Simulation summary

| compound | space group | case | theory | remark | result | experimental value |
|---|---|---|---|---|---|---|
| MoSSe | - | 2D slab, biaxial strain ε∥ = -1% | PBEsol | - | mean distance to the closest neighbouring atom 2.429 Å; thickness d from the bottommost to the topmost atom 3.248 Å; minimum distance from Se to its nearest neighbors 2.507 Å; maximum first-shell bond length around selenium 2.507 Å | - |
| NaCl-type CaTe | - | - | GW (G0W0 from LDA) | - | calculated band gap Eg 2.64 eV | optical gap 4.1 eV |
| brookite (TiO2) | - | biaxial ε∥ = -0.8%, (010) plane | GFN1-xTB (tight binding) | - | mean atomic volume 9.5 Å^3/atom | unstrained TiO2 (Pbca): volume 10.72 Å³/atom (diffraction) |
| SnHfSr2O6 | Fm-3m, cubic | - | PBE | - | mean atomic volume 14.1 Å^3/atom | - |
| CoNi3Si8 | P4/mmm | - | PBE | - | length of lattice vector a 3.834 Å; lattice parameter c 10.78 Å; calculated density 4.818 g/cm³; mean distance to the closest neighbouring atom 2.329 Å; minimum distance from Co to its nearest neighbors 2.325 Å; maximum first-shell bond length around cobalt 2.325 Å | - |
| RuIr | R-3m | - | PBEsol | - | N(E) within ~0.2 eV of EF 0.891 states/eV per atom; average Fermi velocity 7.050 10⁵ m/s | - |
| RbK3O2 | Pn-3m, cubic | under 4 GPa | r2SCAN | - | calculated band gap Eg 2.34 eV | - |
| RbC8 | P6/mmm, hexagonal | - | LDA | doubtful | lattice parameter c 5.509 Å | - |